We ran HSE06 on orthorhombic SnNi₄Y in Cmmm and found that its average volume per atom is 15.0 Å³ per atom. When cubic AlRh₂Mn in Fm3̄m is calculated with LDA, the average volume per atom is 12.9 Å³ per atom. When cubic CoRhP in F4̄3m is calculated with HSE06, the average volume per atom is 12.4 Å³ per atom. We ran LDA on L12 Pt₃Mn and found that its average volume per atom is 14.1 Å³ per atom. Experimentally, it has a volume of 14.80 Å³/atom (diffraction). We ran r2SCAN on tetragonal aluminum arsenide (AlAs) in P4₂/mnm and found that its average volume per atom is 23.9 Å³ per atom. In the lab, AlAs (F-43m) shows a volume of 22.67 Å³/atom (diffraction). We ran HSE06 on monoclinic CdCu₂GeSSe₃ in Cm and found that its average volume per atom is 22.5 Å³ per atom. We ran r2SCAN on monoclinic BaSF in C2/m and found that its average volume per atom is 22.8 Å³ per atom. As measured, BaSF (C2/m) has a volume of 22.68 Å³/atom (293 K, diffraction). We ran r2SCAN on trigonal Ag₃CoC₆P₆ in P3̄1m and found that its average volume per atom is 22.4 Å³ per atom.